Calculated properties

Calculations on NbPt (Pmma) with r2SCAN yield a length of lattice vector a of 4.625 angstrom, a lattice parameter b of 2.789 angstrom, a lattice parameter c of 5.030 angstrom, a volumetric mass density of 14.74 g/cm³, a ⟨d_NN⟩ of 2.789 angstrom and a smallest first-neighbour distance of platinum of 2.789 angstrom.
Calculations on trigonal Co-Ag-Sn compound CoAgSn₂ (P3̄m1, no. 164) with rSCAN yield a N(E) within ~0.2 eV of E_F of 0.608 states/eV per atom and an avg. Fermi velocity v_F of 5.790 10⁵ m/s.
With HSE06, we obtain for hexagonal Co-Cu compound CoCu₁₅ (P6̄m2, no. 187) (remark: doubtful) a magnetization M of 0.1 μ_B/atom.
With HSE06, we obtain for monoclinic K₂PbCd₂Te₄ (potassium lead cadmium telluride) (C2/m, no. 12) (under uniaxial strain of +1% in the [100] direction) a longest Pb bond length in the first coordination shell of 3.825 angstrom and a strain averaged over the two transverse directions of -0.168 %.
Calculations on La2AgPtGa4Al8 (I4/mmm) with PET-OMat-S (machine-learned potential) yield a C44 of 45.91 GPa, a polycrystalline Poisson's ratio ν (Hill average) of 0.319, a polycrystalline longitudinal elastic wave velocity v_l of 4.700 km/s, a transverse acoustic velocity v_T in polycrystalline form of 2.422 km/s and a Debye temperature Θ_D from the average sound velocity of 299.4 K.
With PET-MAD-S 1.6 (machine-learned potential), we obtain for tetragonal Ba-Sr-Pd compound BaSr₃Pd (I4mm, no. 107) a min. optical phonon freq. at Γ (imag. as negative) of 47.11 1/cm.
Calculations on Ca2BiTaO6 (C2/m) with PBEsol yield a heat of formation of -2.6 eV per atom.
With PBEsol, we obtain for orthorhombic Ru-Co-Pd-Ni compound Ru₄Co₂PdNi (Amm2, no. 38) a volumetric mass density of 11.49 g/cm³, a ⟨d_NN⟩ of 2.540 angstrom, a length of lattice vector a of 4.182 angstrom, a lattice parameter b of 5.266 angstrom, a lattice parameter c of 9.018 angstrom and an average distance from the Ru site to its 12 nearest neighbors of 2.601 angstrom.
With BEEF-vdW, we obtain for Sb2AlP2As (I4/mmm) an average volume per atom of 21 A^3/atom.
Experiment gives USb2 (P4/nmm) an ordered moment of 1.88 μB (for U). With PBEsol, we obtain for USb2 (P4/nmm) a N(E) within ~0.4 eV of E_F of 2.153 states/eV per atom and a largest local spin magnetic moment μ_spin of 1.815 μB.
With rMS-RPBEl, we obtain for AgPd2Zn (Fm-3m) (on the lattice of MgPd2Zn) a theoretical VBM–CBM gap of 0.0 eV.
Calculations on RuNi2Pt2Pd (P4/mmm) (-1% biaxial strain in the (001) plane) with SCAN+rVV10 yield a N(E) within ~0.2 eV of E_F of 1.083 states/eV per atom, a spin polarization P close to the Fermi level of -44.98 % and a largest local spin magnetic moment μ_spin of 0.905 μB.